First-principles data

crystal, symmetry, case, functional, remark, electron work function [eV], lab value
WNbCN, Cm, "(0 1 0) surface, 4.4 Å film", LDA, -, 4.37, -
Ta2NbN3, -, "(10-10) film, about 14 Å thick (on the ordered crystal's own axes), with P for the outermost N", PBEsol, -, 4.94, -
α-TiCl3, R-3, "sheet, 2 layers", LDA, -, 5.38, -
ordered PbS0.6Se0.4, R-3m, "(11-20) surface, 6.3 Å film", r²SCAN, -, 4.25, -
La (lanthanum), -, "(0001)-oriented film, about 9 Å thick", PBE, -, 3.09, -
GaPtCa, Pnma, "(0 1 0) surface, 6.6 Å film", PBEsol, -, 3.38, -
WMoSe2Te2, Pmn21, "sheet, 2 layers", PBE, doubtful, 4.36, -
HfSeTe, -, 2D slab, MS2, doubtful, 4.85, -
MnP-type platinum silicide, -, "(0 0 1) surface, 6.0 Å film", PBEsol, -, 4.73, PtSi (Pnma): work function = 4.97 eV
AuCoSe4, P2_1/c, "(0 1 0) surface, 6.0 Å film", PBE, -, 5.09, -
VSi2, -, "(0001) film, about 8 Å thick", revPBE, -, 3.98, -
Ru (ruthenium metal), -, "(10-10) surface, 9.3 Å film", PBEsol, -, 4.84, "work function = 4.6 eV (single crystal, (10-10) face, recommended from several methods)"
HfTiC2, P4/mmm, "(110) surface, 4.5 Å film", rev-vdW-DF2, doubtful, 3.66, -
NiPtSi2, Pmn2_1, "(1 0 0) surface, 3.5 Å film", RPBE, -, 4.46, -
MoZrSe4, Cm, "2D slab, 1 layer", PBE, -, 5.60, -
ordered W0.5Mo0.5, Cmmm, "(1 0 0) surface, 6.3 Å film", PBE, -, 3.99, -
PtMn3, P6_3/mmc, "(0001) surface, 4.0 Å film", revPBE, doubtful, 4.86, -
1T-tantalum(IV) sulfide, P-3m1, "2D slab, 3 layers", PBE+D3(BJ), -, 5.10, TaS2 (P-3m1): work function = 5.2 eV
ThCr2Si2-type Rh2BaAs2, -, "(1 0 1) surface, 11.5 Å film", PBEsol, -, 4.12, -
SnNi2Sc2, P4/mbm, "(1 0 0) surface, 3.5 Å film", r²SCAN, -, 3.21, -
MoGeSi, I4mm, "(1 1 0) surface, 9.2 Å film", LDA, -, 4.64, -
AlAu2Mn, Fm-3m, "(1 1 0) surface, 6.8 Å film", PW91, -, 4.40, -
Ni (nickel), -, "(1 1 1) surface, 6.1 Å film", WC, -, 5.17, "work function = 5.22 eV (fcc, single crystal, (111) face, thermionic emission)"
ScNbN2Br2, -, "C substituting for N (site 2 of 2) in a sheet, 12.5% C", PBE, doubtful, 7.01, -
Ti2STeSe2, -, 2D slab, LDA, -, 5.35, -
CsCl-type LaHg, Pm-3m, "(110) surface, 13.8 Å film", LDA, -, 3.42, -
Hf2Ti2NbN5, Imm2, "(010) surface, 4.4 Å film", PBEsol, -, 2.82, -
ordered Hf0.5Zr0.5C, P4/mmm, "(1 1 0) surface, 4.6 Å film", PBEsol, doubtful, 3.09, -
L11 PtCo, R-3m, "(10-10) surface, 5.4 Å film", PBEsol, -, 5.13, -
Ag2CuAl, Cm, "(010) surface, 8.9 Å film", PBEsol, -, 4.13, -
MnSn2, I4/mcm, "(101) surface, 6.2 Å film", PBE, -, 4.30, -
NbTiZr2N4, C2/m, "(0 1 0) surface, 7.9 Å film", r²SCAN, -, 2.88, -